DFT results

PET-MAD-S 1.6 (machine-learned potential) predicts that VNbCP (P-6m2) (-1.6% biaxial strain in the (10-10) plane) has a volume of 12.2 Å³ per atom. DFT-PBE gives BaPtSn (P-6m2, no. 187) an energy of formation of -0.69 eV per atom. PET-OMat-S+D3(BJ) (machine-learned potential) gives LuCuNI (P3m1) (remark: without LO-TO splitting) a top optical phonon of 574 cm⁻¹. DFT-PBE gives PtCuGe2 (Pnnm, no. 58) a density of states within about 0.2 eV of the Fermi level of 0.343 states/eV per atom. SevenNet-0 (machine-learned potential) predicts that CuTaCo2 (P4/mmm, no. 123) has an elastic constant C11 of 193.3 GPa, an elastic constant C12 of 234.7 GPa, an elastic constant C13 of 190.2 GPa, an elastic constant C33 of 308.3 GPa and an elastic constant C44 of 54.12 GPa. DFT-PBE gives Sc6Co16Si7 (Fm-3m, no. 225) a lattice constant a of 11.38 Å. In experiments on it, a = 11.438 Å (Mg6Cu16Si7 type). PBE0 gives half-Heusler TiCoSb (+2.4% uniaxial strain along [110]) a calculated smallest direct gap of 3.030 eV. DFT-PBE predicts that alpha-quartz SiO2 (P3121) (-2% biaxial strain in the (0001) plane) has a volume of 12.9 Å³ per atom. Experiment gives unstrained SiO2 (P3221) a volume of 12.54 Å³/atom (diffraction). GFN1-xTB (tight binding) gives Si2CGe (P3m1, no. 156) (+0.8% uniaxial strain along [11-20]) a density of states within about 0.2 eV of the Fermi level of 0.065 states/eV per atom, an energy relative to the unstrained cell of 0.474 meV/atom and a uniaxial stress, positive in tension of 1.230 GPa. PET-MAD-S 1.6 (machine-learned potential) gives a freestanding sheet of SnSc2Te4 an energy of formation of -1.06 eV per atom. DFT-PBEsol predicts that GeSc2Se2Te2 (I-4m2, no. 119) (at 1 GPa) has a lattice constant a of 5.559 Å, a lattice constant c of 11.34 Å, a density of 5.454 g/cm³, a mean distance to the nearest neighbour of 2.757 Å, a shortest distance from Sc to its first shell of neighbours of 2.725 Å and a longest distance from Sc to its first shell of neighbours of 2.804 Å. DFT-r2SCAN gives ordered Zr0.25Ti0.75O2 (Cm, no. 8) (at 20 GPa) a hole mass (harmonic mean over directions) of 0.845 m_e. HSE06@PBE gives TlAg3Se2 (C2/m, no. 12) (-0.8% biaxial strain in the (001) plane) a calculated smallest direct gap of 1.173 eV. DFT-r2SCAN gives Ba2TiTaO6 (P4/mmm, no. 123) an energy of formation of -3.36 eV per atom. DFT-PBEsol gives TiSi3O8 (R3m, no. 160) a volume of 18.7 Å³ per atom. DFT (LDA) predicts that CaAu2Si2 (I4/mmm, no. 139) (at 6 GPa) has a lattice constant a of 4.196 Å, a lattice constant c of 9.833 Å, a density of 9.404 g/cm³, a mean distance to the nearest neighbour of 2.529 Å and a mean distance from the Au site to its 4 nearest neighbours of 2.486 Å. In the lab, CaAu2Si2 (ThCr2Si2 type, I4/mmm) at ambient pressure shows a = 4.32, c = 10.02 Å (single crystal, X-ray diffraction). PBE+D3(BJ) predicts that HfPtS2Se2 (P2/m, no. 10) has a mean distance from the Hf site to its 6 nearest neighbours of 2.585 Å. GFN1-xTB (tight binding) predicts that GaAl6As5Sb2 (R3m) (+1.6% biaxial strain in the (0001) plane) has an energy relative to the unstrained cell of 4.236 meV/atom and a mean in-plane stress, positive in tension of 1.789 GPa. DFT-r2SCAN predicts that BaSr2Nb3O9 (P4/mmm) (+0.8% biaxial strain in the (110) plane) (remark: doubtful) has a density of states within about 0.4 eV of the Fermi level of 0.244 states/eV per atom and an energy relative to the unstrained cell of 1.409 meV/atom. DFT (LDA) predicts that Cr5Te8 (P-3m1, no. 164) (at 0.5 GPa) has a density of states within about 0.4 eV of the Fermi level of 0.464 states/eV per atom, a spin polarisation near the Fermi level of 58.80 % and a largest spin moment on one atom of 3.249 μB. WC gives delta-AuSn (P63/mmc) (-2% uniaxial strain along [11-20]) a calculated band gap of 0.00 eV. As measured, unstrained AuSn (B8_1, P63/mmc) has a band gap of 0 eV (a metal, no gap). DFT-PBE predicts that Cr4C3N (Pm-3m) (remark: not the ground state; doubtful: it includes the strain energy of another functional's geometry) has an energy of formation of -0.01 eV per atom. DFT-PBEsol predicts that GeZrO4 (P-4m2, no. 115) has an energy of formation of -2.42 eV per atom. DFT-PBEsol gives α-Li2O a hole mass (harmonic mean over directions) of 1.300 m_e. DFT (LDA) gives TiTa (R-3m, no. 166) a density of states within about 0.2 eV of the Fermi level of 1.531 states/eV per atom and a mean Fermi velocity of 4.178 10⁵ m/s. DFT-PBE predicts that Mn6FePd (Pm-3, no. 200) (remark: not the ground state) has an energy of formation of 0.16 eV per atom. DFT-PBE predicts that MoO2Se (P4/mmm, no. 123) (at 5 GPa) has a volume of 17.7 Å³ per atom. DFT-PBE predicts that KLiTe (P4/nmm, no. 129) (-1% biaxial strain in the (001) plane) has a strain normal to the (001) plane of 0.917 %. PBE0 gives WMoSe3Te (P3m1, no. 156) (-2.25% uniaxial strain along [11-20], other dimensions held) a calculated band gap of 1.92 eV. PBE+U predicts that Sr3Cr2MoO9 (P63/mmc) has a largest spin moment on one atom of 2.830 μB. MACE-MPA-0 (machine-learned potential) predicts that Fe2Co3PdNi2 (Pmm2) has a shear modulus (Hill average) of 85.52 GPa, a Young's modulus (Hill average) of 221.9 GPa, a Poisson's ratio (Hill average) of 0.297, a longitudinal speed of sound in a polycrystal of 5.767 km/s, a transverse speed of sound in a polycrystal of 3.098 km/s and an elastic Debye temperature of 450.6 K. PET-OMat-S (machine-learned potential) gives Ge3SSe2 (I4/mmm) a volume of 21.9 Å³ per atom.